Na2C2 (I41/acd): calculated and measured properties

Volume: calculated: CHGNet 0.3.0 (machine-learned potential) 18.23 Å³/atom; PBEsol+D3(BJ) 16.77 Å³/atom; SevenNet-l3i5 (machine-learned potential) 18.17 Å³/atom; MACE-MPA-0 (machine-learned potential) 17.99 Å³/atom; GGA-PBEsol 17.62 Å³/atom; PET-OMAD-S (machine-learned potential) 17.67 Å³/atom; r²SCAN 17.67 Å³/atom; GGA-PBE 17.99 Å³/atom; PET-OMat-S (machine-learned potential) 18.19 Å³/atom; DFT-LDA 16.57 Å³/atom | measured: 18.01 Å³/atom (diffraction); 18.12 Å³/atom (diffraction); 18.29 Å³/atom (diffraction)
Lattice constant c: calculated: GGA-PBE 12.59 Å; r²SCAN 12.49 Å; GGA-PBEsol 12.5 Å | measured: 12.637 Å (10 K, powder X-ray diffraction)
Formation energy: calculated: r²SCAN 0.114 eV/atom; GGA-PBE 0.157 eV/atom; DFT-LDA 0.362 eV/atom; GGA-PBEsol 0.293 eV/atom; PET-OMAD-S (machine-learned potential) 0.294 eV/atom; PET-OMat-S (machine-learned potential) 0.154 eV/atom | measured: 17.16 kJ/mol, or 0.04446 eV/atom (formation enthalpy, 298 K); 17.18 kJ/mol, or 0.04451 eV/atom (formation enthalpy, 298 K); 8.59 kJ/mol for NaC, or 0.0445 eV per atom (formation enthalpy, at 298 K, from a table of selected values)